Computed values

- SrNi2Ge2 [I4/mmm]: r2SCAN, from the optical spectrum plasma energy of the free electrons 5.18 eV
- BaMg2Pd [Cmcm]: r2SCAN, from the optical spectrum plasma energy of the free electrons 3.83 eV
- Ti2WAl [#225], wavelength: 633, thickness: 10: r2SCAN, from the optical spectrum plasma energy of the free electrons 3.58 eV
- Pd4As [#114]: r2SCAN, from the optical spectrum plasma energy of the free electrons 3.36 eV
- Ba2CaHg2 [#127]: r2SCAN+rVV10, from the optical spectrum plasma energy of the free electrons 2.69 eV
- CaPt2B [#180]: r2SCAN, from the optical spectrum plasma energy of the free electrons 3.29 eV
- CaMgCd [#74], wavelength: 300, thickness: 10: PBEsol, from the optical spectrum plasma energy of the free electrons 5.35 eV
- Pt8Si [#65], wavelength: 633, thickness: 10: PBEsol, from the optical spectrum plasma energy of the free electrons 5.50 eV
- CaMgAg [#62]: r2SCAN, from the optical spectrum plasma energy of the free electrons 4.78 eV
- Ca2AgO3 [#71]: r2SCAN+rVV10, from the optical spectrum plasma energy of the free electrons 2.92 eV
- NaCl-type SnSb: r2SCAN+rVV10, from the optical spectrum plasma energy of the free electrons 8.78 eV
- Sc2PdPt [Amm2]: r2SCAN, from the optical spectrum plasma energy of the free electrons 4.61 eV
- Li2PtSi [F-43m]: r2SCAN, from the optical spectrum plasma energy of the free electrons 7.73 eV
- Sc6Ru7Al16 [#225]: r2SCAN, from the optical spectrum plasma energy of the free electrons 2.57 eV
- ThSb2 [P4/nmm]: r2SCAN+rVV10, from the optical spectrum plasma energy of the free electrons 4.53 eV
- Li2Cd2Zn [#166], wavelength: 250, thickness: 10: PBEsol, from the optical spectrum plasma energy of the free electrons 7.37 eV
- Li2PtCd [F-43m]: r2SCAN, from the optical spectrum plasma energy of the free electrons 6.16 eV
- KTh2Se4S2 [Immm]: r2SCAN+rVV10, from the optical spectrum plasma energy of the free electrons 4.22 eV
- NaCu2S2 [#164]: r2SCAN, from the optical spectrum plasma energy of the free electrons 2.88 eV
- YTh2Se4 [C2/m]: r2SCAN+rVV10, from the optical spectrum plasma energy of the free electrons 2.17 eV
- K2Ag2BH4 [#160]: r2SCAN+rVV10, from the optical spectrum plasma energy of the free electrons 3.11 eV
- covellite CuS: r2SCAN+rVV10, from the optical spectrum plasma energy of the free electrons 3.47 eV; vs observed: CuS (P63/mmc): plasma energy 4.02 eV (nanostructure, Drude fit)
- ScZrN2 [#166]: r2SCAN, from the optical spectrum plasma energy of the free electrons 6.55 eV
- BaSnGe4 [#191]: r2SCAN, from the optical spectrum plasma energy of the free electrons 7.44 eV